When hexagonal KCuPtS3 (P63/mcm, no. 193) is calculated with DFT (r2SCAN), the K0 is 59 GPa.
When monoclinic Hf2Zr2TiC4N (C2/m, no. 12) is calculated with DFT (r2SCAN), the K0 is 247 GPa.
We ran DFT (PBEsol) on hexagonal Pt4Ag3Au5 (P-62m, no. 189) and found that its K0 is 193 GPa.
We ran r2SCAN+U on monoclinic Ca4V2O9 (P21/c, no. 14) and found that its K0 is 67 GPa.
When rhombohedral Sc4WC4Te (R-3m, no. 166) is calculated with DFT (r2SCAN), the K0 is 148 GPa.
We ran DFT (r2SCAN) on orthorhombic LuTa3O9 (Pmc21, no. 26) and found that its K0 is 128 GPa.
When NbFe10Co16Ni8Ga13 (Pmm2) is calculated with DFT (r2SCAN), the K0 is 182 GPa.
When Tl23Cu8MoIBr47 (P1) is calculated with r2SCAN+U+rVV10, the K0 is 30 GPa.
We ran DFT (r2SCAN) on orthorhombic HfTiNb2C4 (Cmmm, no. 65) and found that its K0 is 284 GPa.
When tetragonal Ti2CuO (P4/nmm, no. 129) is calculated with DFT (r2SCAN), the K0 is 187 GPa.
We ran DFT (r2SCAN) on akimotoite (MgSiO3) (R-3) and found that its K0 is 212 GPa. Experiment gives MgSiO3 (R-3) a bulk modulus of 212 GPa (ilmenite structure, 298 K, adiabatic).
When hexagonal SrIr2 (P63/mmc, no. 194) is calculated with DFT (r2SCAN), the K0 is 162 GPa. Measurements on SrIr2 (cubic Laves phase C15 (MgCu2 type), Fd-3m) find a bulk modulus of 148.7 GPa.
We ran DFT (r2SCAN) on tetragonal PdTi2O6 (P42/mnm, no. 136) and found that its K0 is 231 GPa.
When cubic ScTa3N6 (Ia-3, no. 206) is calculated with DFT (r2SCAN), the K0 is 266 GPa.
When Dy3NpO8 (I4/mmm) is calculated with DFT (r2SCAN), the K0 is 200 GPa.
When rhombohedral Zr16N17 (R-3m, no. 166) is calculated with DFT (r2SCAN), the K0 is 243 GPa.
We ran r2SCAN+rVV10 on trigonal potassium fluorogermanate and found that its K0 is 39 GPa.
We ran DFT (r2SCAN) on Ca2NiAlO5 (Ima2) and found that its K0 is 147 GPa.
When monoclinic ScZr2C3 (C2/m, no. 12) is calculated with DFT (r2SCAN), the K0 is 204 GPa.
When orthorhombic Sc2ZrGe5Te (Pmmn, no. 59) is calculated with DFT (r2SCAN), the K0 is 49 GPa.
We ran DFT (r2SCAN) on orthorhombic bismuth indate (Pnma, no. 62) and found that its K0 is 148 GPa.
When cubic K3Ca12Bi4Se3Br9 (Pm-3n, no. 223) is calculated with DFT (r2SCAN), the K0 is 30 GPa.
We ran DFT (r2SCAN) on Zr3As2 (Pnma) and found that its K0 is 133 GPa.
We ran DFT (r2SCAN) on rhombohedral Sr3Ru2O9 (R-3m, no. 166) and found that its K0 is 122 GPa.